tetragonal Y2BiO2 [No. 139] was studied in MACE-MPA-0 (machine-learned potential), where its volume equals 20.5 Å³/atom. cubic GaN was studied in PET-OMat-S+D3(BJ) (machine-learned potential), where its volume equals 11.5 Å³/atom. In experiments on GaN (P63mc), the volume is 11.52 Å³/atom (diffraction). Within DFT-r2SCAN, Pt4NiCu3 [P4/mmm] (+1.5% uniaxial strain along [100]) is found to have a volume of 13.4 Å³/atom. Within DFT-r2SCAN, Ni7Cu2 [P-31m] (at 12 GPa) is found to have a volume of 10.2 Å³/atom. Within DFT-PBEsol, tetragonal CaMgSn2P4 [No. 82] is found to have a volume of 26.6 Å³/atom. Within DFT-HSE06, tetragonal CdPb4Se5 [No. 139] is found to have a volume of 28.4 Å³/atom. Within r²SCAN+D3(BJ), orthorhombic BPH5Br [No. 36] is found to have a volume of 13.8 Å³/atom. Within DFT-PBEsol, tetragonal TaNb2Mn3 [No. 123] is found to have a volume of 13.9 Å³/atom. Within DFT-r2SCAN, rhombohedral In2Ga3Al2Sb7 [No. 160] is found to have a volume of 30.9 Å³/atom. Within HSE06+D3, triclinic C2H7N3O2 [No. 2] (under an applied pressure of 4 GPa) is found to have a volume of 6.9 Å³/atom. Experimentally, C2H7N3O2 (P-1) at ambient pressure has a volume of 7.98 Å³/atom (293 K, diffraction). rhombohedral PtCo3Ni [No. 160] (ε_[010] = +0.75%, uniaxial) was studied in HSEsol, where its volume equals 12.3 Å³/atom. Within PET-OMAD-S (machine-learned potential), tetragonal MgY2Ag [No. 119] is found to have a volume of 24.6 Å³/atom. monoclinic TiTaO4 [No. 13] was studied in MACE-MPA-0 (machine-learned potential), where its volume equals 11.4 Å³/atom. Within DFT-PBEsol, Fe3Co2Pt6Ni [Amm2] (at 1.5 GPa) is found to have a volume of 13.1 Å³/atom. orthorhombic MoNi3 [No. 47] was studied in DFT-r2SCAN, where its volume equals 11.7 Å³/atom. As measured, MoNi3 (Pmmn) has a volume of 11.90 Å³/atom (diffraction). Within GFN1-xTB (tight binding), Ga4P3Bi [I-42m] is found to have a volume of 25.7 Å³/atom.